Calculated properties

When MoSeS (P3m1) is measured, the optical gap is 1.78 eV (film, 1 layer, 0 K, photoluminescence of the neutral exciton). MoSeS (P-3m1) was studied in HSE06@PBE, where its calculated band gap equals 1.2 eV. YRe2SiC (Cmcm) (+1.5% uniaxial deformation along [001]) was studied in DFT-r2SCAN, where its calculated band gap equals 0.0 eV.